DFT results

When stishovite (SiO₂) is calculated with LDA, the calculated lowest direct band-gap energy E_dir is 5.390 eV. In experiments on it, the optical gap is 8.75 eV (single crystal, 290 K, optical absorption threshold).
When ordered Ge₀.₅Sn₀.₅S₀.₇₅Te₀.₂₅ in Amm2, no. 38 is calculated with r²SCANh, the calculated lowest direct band-gap energy E_dir is 1.297 eV.
When Bi1 O4 Ta1 in Cm, no. 8 is calculated with DD-PBE0, the calculated lowest direct band-gap energy E_dir is 5.229 eV. When Bi1 O4 Ta1 (P-1) is measured, the band gap is 3.06 eV (powder, UV-vis diffuse reflectance).
We ran HSE06 on Ca1 Cl6 Cs2 Ge1 in Fm3̄m, no. 225 and found that its calculated lowest direct band-gap energy E_dir is 4.751 eV.